First-principles data

Q: What does DFT (PBEsol) give for a sheet of MoSe2 (+2.4% uniaxial strain in its plane, at right angles to a shortest lattice vector)?
A: The theoretical band gap E_g is 1.48 eV.

Q: What does DFT (PBEsol) give for SnSiO4 (P321) (remark: doubtful)?
A: The theoretical smallest direct gap is 2.231 eV.

Task: estimate the PET-OMAD-S (machine-learned potential) result for Al1 C3 Nb4 (P6₃/mmc) (-0.75% biaxial strain in the (11-20) plane).
Answer: strain energy 1.690 meV atom⁻¹ and mean in-plane stress σ_∥ (positive = tensile) -2.830 GPa

Task: estimate the LDA (VWN) result for Tc (Fm-3m).
Answer: density of states within about 0.2 eV of the Fermi energy 1.126 states/eV per atom and average electron speed at the Fermi level 6.724 10⁵ m/s

Task: estimate the r2SCAN meta-GGA result for PbAl2TiO6 (P4/mmm) (remark: doubtful).
Answer: effective mass of electrons 1.23 mₑ

Task: estimate the DFT (PBEsol) result for Co1 Fe2 Ni1 (P4/mmm).
Answer: magnetic moment per atom 1.62 μB/atom

Q: What does PET-OMAD-S (machine-learned potential) give for C5 Nb4 Ta1 (C2/m) (-1.5% uniaxial strain along [010])?
A: The strain energy is 2.587 meV atom⁻¹ and the uniaxial stress (tension positive) is -4.995 GPa.

Task: estimate the DFT (PBEsol) result for Ga1 In1 O6 Sn2 (R3) (remark: doubtful: it includes the strain energy of another functional's geometry).
Answer: formation energy per atom -1.52 eV/atom

Q: What does r2SCAN meta-GGA give for Ge1 Ni1 Pd1 Si1 (Pm) (at 3 GPa)?
A: The first-shell Ge bond distance (max.) is 2.788 Å and the volume change is -1.846 %.

Q: What does RPBE give for L21 NbRu₂Al (at 4.5 GPa)?
A: The density of states within about 0.2 eV of the Fermi energy is 0.074 states/eV per atom.

Task: estimate the LAK result for Hg2 Se1 Te1 (R3m) (-2% uniaxial strain along [0001]).
Answer: theoretical band gap E_g 0.00 eV

Q: What does DFT (PBEsol) give for Al2Se3 (R3)?
A: The volume per atom is 24.3 Å³ per atom.
As measured, Al2Se3 (Cc) has a volume of 24.63 Å³/atom (diffraction).